formula	symmetry	system	method	remark	result	experimental value
BaCoF4	I41/a	-	PBE+U	-	enthalpy of formation -3.26 eV/atom	-
Na2CrCl4	P21/c	-	r2SCAN+U+rVV10	-	enthalpy of formation -1.77 eV/atom	-
UNCl	R-3m	-	r2SCAN+rVV10	-	rigidity modulus 24.6 GPa; elastic modulus (E) 63.5 GPa	-
Pa-Ir-In compound PaIrIn	P-62m	-	DFT-r2SCAN	-	atomic volume 21.2 Å^3/atom	-
KSb4F13	I-4	-	DFT-r2SCAN	-	atomic volume 16.1 Å^3/atom	KSb4F13 (I4/m): volume 16.42 Å³/atom (diffraction)
Ca-Ni-Sn compound CaNi5Sn2	I4/mcm	-	r2SCAN+rVV10	-	enthalpy of formation -0.02 eV/atom	-
thallium magnesium fluoride (Tl3Mg2F7)	I4/mmm	-	DFT-r2SCAN	-	crystallographic density Dx 6.11 g cm⁻³; decomposition energy (negative if stable) 135 meV per atom; cohesive energy per atom 4.06 eV/atom	-
Ti-Zn compound TiZn	P4/mmm	-	DFT-r2SCAN	-	crystallographic density Dx 6.13 g cm⁻³; cohesive energy per atom 3.34 eV/atom; density of states at the Fermi energy 0.48 per eV per atom	-
Li3SbS4	Pmn21	-	DFT-r2SCAN	-	electronic contribution to the dielectric constant from r2SCAN 4.10	-
Ga3PSe3	Cm	-	DFT-HSE06	-	calculated electronic band gap 1.83 eV	-
CaEu(CO3)2	Pmn21	-	DFT-r2SCAN	the magnetic order is undecided	net magnetization 0.70 Bohr magnetons per atom	-
MnFeP2O7	P1	-	r2SCAN+U	-	enthalpy of formation -2.34 eV/atom	-
Sr3(AsO4)2	R-3m	-	DFT-r2SCAN	-	enthalpy of formation -2.52 eV/atom	formation enthalpy -800.7 kcal/mol (single crystal, 298 K)
ScAl3CO4	R3m	start: HSE06	GW (G0W0@HSE06)	-	calculated electronic band gap 1.53 eV	-
sodium palladium selenide (Na2PdSe2)	P21/c	-	r2SCAN+rVV10	-	atomic volume 20.4 Å^3/atom	-
strontium cobalt iron oxide (Sr5Co2Fe2O11)	Cm	-	r2SCAN+U	-	crystallographic density Dx 5.25 g cm⁻³; decomposition energy (negative if stable) 35 meV per atom	-
Li2BeSiO4	I-4	-	r2SCANh	-	net magnetization 0.00 Bohr magnetons per atom	-
HgHf(BO3)2	P1	-	r2SCANh	-	net magnetization 0.00 Bohr magnetons per atom	-
K4Tc2NCl9	P4/mmm	-	r2SCAN+rVV10	-	max. atomic moment 0.72 μ_B; magnetisation μ0M 0.00 T; E(lowest non-FM order) − E(FM) -58 meV per magnetic atom	-
Ni-In-Sn compound NiIn2Sn	P4/nmm	no spin	DFT-r2SCAN	-	bulk modulus B 70 GPa	-
Ge5Sb2Te5	Cm	-	r2SCAN+D4	-	atomic volume 28.4 Å^3/atom	-
rubidium thorium fluoride (Rb2ThF6)	P-62m	-	r2SCAN+rVV10	-	rigidity modulus 22 GPa; elastic modulus (E) 58 GPa	-
Sr2NI	R-3m	-	diffusion Monte Carlo on cohesion (with LDA's fixed nodes)	-	E_coh (DMC) 3.71 eV/atom	-
TlAuS2	P4/mbm	-	HSEsol	-	calculated minimum direct band gap 1.16 eV; crystallographic density Dx 7.96 g cm⁻³; decomposition energy (negative if stable) 33 meV per atom	-
actinium copper rhodium oxide (Ac4Cu3RhO12)	C2/m	-	DFT-r2SCAN	the magnetic order is undecided	max. atomic moment 0.66 μ_B; magnetisation μ0M 0.10 T; absolute value of the spin polarization at EF 68 %	-
cesium chromium titanium chloride (Cs2CrTiCl6)	C2/m	-	r2SCAN+U	-	crystallographic density Dx 3.33 g cm⁻³	-
Ag3SbS3	R3	-	DFT-r2SCAN	-	crystallographic density Dx 4.63 g cm⁻³; decomposition energy (negative if stable) 53 meV per atom; cohesive energy per atom 3.02 eV/atom	Ag3SbS3 (R3c): density 5.85 g/cm³
Tm-Pd-Pb compound TmPd2Pb	Fm-3m	-	DFT-PBE	4f levels left out	calculated electronic band gap 0.00 eV	-
calcium europium nitride (CaEu4N3)	R-3m	-	DFT-r2SCAN	-	crystallographic density Dx 6.49 g cm⁻³; decomposition energy (negative if stable) 8 meV per atom; cohesive energy per atom 4.13 eV/atom; density of states at the Fermi energy 1.37 per eV per atom	-
manganese chloride (MnCl3)	C2/m	-	r2SCAN+U+rVV10	-	atomic volume 23.3 Å^3/atom	-
Ca-Tl compound CaTl3	Pm-3m	-	DFT-r2SCAN	-	atomic volume 28.0 Å^3/atom	volume 27.54 Å³/atom (diffraction)
12R-Ba4CeMn3O12	-	-	r2SCAN+U	-	current spin polarization P (maximized over direction) 0.0 %; largest altermagnetic band splitting 0.00 eV; average altermagnetic spin splitting 0.000 eV	-